Simulation summary

Task: estimate the LDA result for CsRb3F2Br2 (I4/mmm).
Answer: mean electron mass 0.40 electron masses

Q: What does PBE give for SrTiO3 (P63/mmc, #194)?
A: The mean electron mass is 0.67 electron masses.
Experiment gives SrTiO3 (Pm-3m) an electron mass of 1.5 mₑ (a cyclotron mass, at a low temperature, by quantum oscillations, on electron-doped single crystals).

Q: What does AM05 give for NaLuTi2O6 (Amm2) (remark: doubtful)?
A: The mean electron mass is 1.88 electron masses.

Q: What does PBE+D3(BJ) give for ordered Si0.5Ge1.5N2O (P1, #1) (+0.8% [010] uniaxial strain)?
A: The mean electron mass is 0.38 electron masses.

Task: estimate the LDA result for ZrSi5C6 (P3m1, #156).
Answer: mean electron mass 0.30 electron masses

Q: What does PBE+D3 give for thortveitite-type In2Ge2O7 (at 3 GPa)?
A: The mean electron mass is 0.23 electron masses.

Task: estimate the RPBE result for SrHfO3 (P63/mmc, #194).
Answer: mean electron mass 0.59 electron masses

Q: What does PBE give for MgZn2In2O6 (R3m, #160) ((0001) in-plane biaxial strain of +2.4%)?
A: The mean electron mass is 0.17 electron masses.

Q: What does PBE+U give for Pb3HfTi2O9 (P4mm)?
A: The mean electron mass is 1.02 electron masses.

Q: What does r2SCAN give for YLuAl2O6 (R3, #146)?
A: The mean electron mass is 0.50 electron masses.

Task: estimate the LDA result for GaAl2N3 (C222, #21) (at 5 GPa).
Answer: mean electron mass 0.37 electron masses

Q: What does PBE give for GaAlO3 (R3c) (+1.6% biaxial strain in the (0001) plane, other dimensions held)?
A: The mean electron mass is 0.30 electron masses.

Q: What does PBE+D3(BJ) give for MoSSe (P63mc, #186)?
A: The mean electron mass is 0.55 electron masses.

Task: estimate the PBE+rVV10L result for Sn3GeO8 (C2/m).
Answer: mean electron mass 0.17 electron masses

Task: estimate the WC result for 6H-SiC ((0001) in-plane biaxial strain of +4.5%).
Answer: mean electron mass 0.39 electron masses
When unstrained SiC (6H, P63mc) is measured, the electron mass is 0.61 m_e.

Q: What does MS2 give for ordered In0.5Ga0.25Al0.25N (P3m1, #156) ((0001) in-plane biaxial strain of -1%)?
A: The mean electron mass is 0.09 electron masses.

Q: What does PBE give for ordered Ge0.5Si0.5O2 (Cmmm, #65)?
A: The mean electron mass is 0.31 electron masses.

Task: estimate the LDA result for LuInTa2O8 (P2, #3) ((001) in-plane biaxial strain of +1.5%).
Answer: mean electron mass 2.05 electron masses

Task: estimate the LDA result for GaSc2BN4 (Pm, #6) (fixed GaAl2BN4 cell).
Answer: mean electron mass 0.63 electron masses

Task: estimate the PBEsol result for ordered LiTa0.5Nb0.5O3 (R-3, #148).
Answer: mean electron mass 0.60 electron masses

Q: What does PBEsol give for Al2O3 (R-3, #148)?
A: The mean electron mass is 0.39 electron masses.

Q: What does r2SCAN+D3(BJ)-ATM give for AlS (P63mc, #186)?
A: The mean electron mass is 0.60 electron masses.

Task: estimate the PBE result for HfZr3Se8 (Amm2).
Answer: mean electron mass 0.57 electron masses

Q: What does PBE give for ordered SnS0.25Se0.75 (Pm, #6)?
A: The mean electron mass is 0.18 electron masses.